Calculated properties

formula  space group  case  method  volume [Å³/atom]  lab value
Ti6Ge2Si  P-62m  -  r²SCAN-L  16.1  -
tetragonal aluminium sulfide  I41md, tetragonal  -  MACE-MPA-0 (machine-learned potential)  24.4  -
B5PBi2Sb2  Imm2  -  DFT (r2SCAN)  17.6  -
cubic AlMn4Ti  F-43m, cubic  under biaxial strain of -1.5% in the (111) plane  DFT-PBEsol  11.8  -
tetragonal GaMn8  I4/mmm, tetragonal  -  PET-OMat-S (machine-learned potential)  11.2  -
orthorhombic LuGeTe4  Cmc21, orthorhombic  external pressure of 1.5 GPa  r²SCAN+rVV10  29.4  -
tetragonal PbAgSeF  P4/nmm, tetragonal  -  DFT-PBEsol  19.5  -
tetragonal Ga2Ir2Ca  P4/mbm, tetragonal  -  DFT (r2SCAN)  16.2  -
C13H11Br2N2Sb  Cm  at 4 GPa  DFT (r2SCAN)  10.3  C13H11Br2N2Sb (Cm) at ambient pressure: volume = 12.23 Å³/atom (120 K, diffraction)
tetragonal AgPd8  I4/mmm, tetragonal  under biaxial strain of +3.6% in the (001) plane  DFT (r2SCAN)  15.4  -
orthorhombic LaBaNSe  Pca21, orthorhombic  -  hybrid DFT (HSE06)  30.3  -
baddeleyite-type TaNO  -  external pressure of 15 GPa  r²SCAN+SOC  10.2  TaNO (P21/c) at ambient pressure: volume = 10.76 Å³/atom (diffraction)